When a substitutional Ta impurity at the Zr site (site 2 of 3) in S<sub>3</sub>Zr<sub>2</sub> in P-31c, no. 163 (1 in 16) is calculated with GFN1-xTB (tight binding) (remark: doubtful: it relaxed to a cell whose proportions differ from the given one's by over 8%), the density of states within about 0.4 eV of the Fermi level is 2.380 states/eV per atom. When the (110) surface plane of CoMnRhZn in F-43m, no. 216 (4.1 Å film) is calculated with DFT-LDA, the density of states within about 0.2 eV of the Fermi level is 1.516 states/eV per atom, the spin polarisation near the Fermi level is -24.14 % and the largest spin moment on one atom is 3.574 μB. We ran DFT (PBEsol) on Ta2NbSe12I in P-421c and found that its bulk modulus is 23 GPa. When Br<sub>2</sub>IK in R-3m, no. 166 is calculated with HSE06 hybrid DFT, the computed smallest direct gap is 3.119 eV and the hole mass (harmonic mean over directions) is 2.061 m_e. When Zr3Ru3Ge2Si in P-62m is calculated with MACE-MPA-0 (machine-learned potential), the shear modulus (Hill average) is 87.17 GPa, the Young's modulus (Hill average) is 229.1 GPa, the elastic constant C11 is 316.4 GPa, the elastic constant C12 is 151.6 GPa, the elastic constant C13 is 165.8 GPa and the elastic constant C33 is 254.9 GPa. When Zr substituting for Y (9-fold site) in Y2I3 in C2/m (1 in 12) is calculated with r²SCAN+D3(BJ), the net spin moment of the cell is 1 μB and the largest spin moment on one atom is 0.940 μB. When a neutral Ti monovacancy in CMgTi<sub>2</sub> in P6<sub>3</sub>/mmc, no. 194 (32-atom cell) is calculated with r2SCAN meta-GGA, the density of states within about 0.4 eV of the Fermi level is 0.718 states/eV per atom. We ran r2SCAN meta-GGA on the (11-20) surface plane of CoFe<sub>2</sub>Ni<sub>3</sub> in P-3m1, no. 164 (6.2 Å film) and found that its density of states within about 0.2 eV of the Fermi level is 0.822 states/eV per atom, its spin polarisation near the Fermi level is -64.32 % and its largest spin moment on one atom is 3.244 μB. When a neutral O interstitial in HfTi2SnS8 in P3m1 (36-atom cell, from the pure elements) is calculated with DFT-LDA (remark: doubtful: it includes the strain energy of another functional's geometry), the defect formation energy is -1.83 eV. We ran HSE06 hybrid DFT on a substitutional Pt impurity at the Si site (site 1 of 2) in SiO<sub>2</sub> (silica) in P-1, no. 2 (1 in 12) and found that its computed widest gap near the Fermi level is 2.200 eV, its computed gap between filled and empty levels is 1.894 eV, its net spin moment of the cell is 2 μB and its largest spin moment on one atom is 0.977 μB. As measured, undoped SiO2 (amorphous) has a band gap of 9.1 eV. When a sheet of Cl<sub>2</sub>O<sub>2</sub>Pb<sub>2</sub>Zn in C2/m, no. 12 (2 layers) is calculated with rev-vdW-DF2, the computed smallest direct gap is 2.730 eV. We ran vdW-DF3-opt1 on Sr2V2O7 in C2/m and found that its computed widest gap near the Fermi level is 3.454 eV and its computed gap between filled and empty levels is 3.454 eV. Experiment gives Sr2V2O7 (P-1) a band gap of 2.97 eV (powder, UV-visible absorption edge). When AuPt<sub>2</sub>Sc<sub>3</sub> in P4/mmm, no. 123 is calculated with DFT (PBEsol), the density of states within about 0.4 eV of the Fermi level is 0.666 states/eV per atom. We ran rVV10 on a sheet of Sn4PtS9Se in Cm (1 layer) (remark: doubtful) and found that its electron affinity is 5.27 eV. We ran AM05 on BaSrScTiO6 in F-43m and found that its energy of formation is -2.96 eV per atom. We ran DFT (PBEsol) on a neutral Sr vacancy in SrTcO3 in Imma (30-atom cell, from the pure elements) and found that its defect formation energy is 3.98 eV. When the (100) surface plane of CsO<sub>3</sub> (cesium ozonide) in P2<sub>1</sub>/c, no. 14 (11.6 Å film) is calculated with MACE-MPA-0 (machine-learned potential), the surface energy is 0.10 J/m². We ran DFT (PBEsol) on neutral antisite Ti on the Zr sublattice (site 1 of 2) in N<sub>4</sub>RuTiZr<sub>2</sub> in P2<sub>1</sub>/m, no. 11 (32-atom cell) and found that its density of states within about 0.4 eV of the Fermi level is 0.280 states/eV per atom. We ran MS0 on Br<sub>12</sub>GeHf<sub>2</sub>Sn in C2/m, no. 12 (remark: doubtful: it includes the strain energy of another functional's geometry) and found that its energy of mixing from SnHfBr6 and GeHfBr6 in the C2/m structure is 1.326 meV/atom. We ran BEEF-vdW on Co substituting for Mn in tau-MnAl in P4/mmm (1 in 16) and found that its density of states within about 0.4 eV of the Fermi level is 0.623 states/eV per atom, its spin polarisation near the Fermi level is -43.99 % and its largest spin moment on one atom is 2.528 μB. We ran HISS on Te substituting for P (site 2 of 3) in In6N2P3Sb in Pm (1 in 6) and found that its density of states within about 0.4 eV of the Fermi level is 0.107 states/eV per atom. We ran DFT (PBEsol) on In2AsPS4Se4 in C2 and found that its computed band gap is 1.17 eV. We ran vdW-DF-C09 on CaCs<sub>2</sub>SSe<sub>3</sub>Zn<sub>2</sub> in Cm, no. 8 and found that its energy of formation is -1.40 eV per atom. We ran N12 on the neutral He interstitial in AlFe<sub>2</sub>Ge in Pm-3m, no. 221 (32-atom cell, from the pure elements) (remark: doubtful: it includes the strain energy of another functional's geometry) and found that its defect formation energy is 4.70 eV. We ran DFT (PBEsol) on the (10-10) surface of Hf2Co3Ge in P63/mmc (4.3 Å film) and found that its work function is 4.03 eV. When CoFe<sub>5</sub>Mn<sub>2</sub> in I4/mmm, no. 139 is calculated with r2SCAN meta-GGA, the density of states within about 0.4 eV of the Fermi level is 0.797 states/eV per atom, the spin polarisation near the Fermi level is -61.87 % and the largest spin moment on one atom is 3.349 μB. We ran MACE-MPA-0 (machine-learned potential) on the (100) surface plane of Ag<sub>2</sub>NiZn<sub>5</sub> in I4/mmm, no. 139 (4.0 Å film) and found that its surface energy is 0.90 J/m². When AgI<sub>6</sub>NaTe in R3, no. 146 is calculated with PET-OMat-S+D3(BJ) (machine-learned potential), the energy of formation is -0.70 eV per atom. We ran HISS on the (10-10) surface plane of BaInRh<sub>2</sub> in R-3m, no. 166 (8.0 Å film) and found that its density of states within about 0.2 eV of the Fermi level is 0.310 states/eV per atom. When neutral antisite Pd on the W sublattice in Pd<sub>2</sub>W in Immm, no. 71 (27-atom cell, Pd-rich) is calculated with rVV10 (remark: doubtful: it includes the strain energy of another functional's geometry), the defect formation energy is 0.07 eV. We ran DFT (PBEsol) on the (100) surface plane of GeOSc in P4/nmm, no. 129 (7.4 Å film) and found that its surface energy is 1.19 J/m². When YZrBi in I4/mmm is calculated with SevenNet-0 (machine-learned potential), the shear modulus (Hill average) is 14.64 GPa, the Young's modulus (Hill average) is 40.58 GPa, the elastic constant C11 is 78.04 GPa, the elastic constant C12 is 62.58 GPa, the elastic constant C13 is 46.96 GPa and the elastic constant C33 is 70.53 GPa.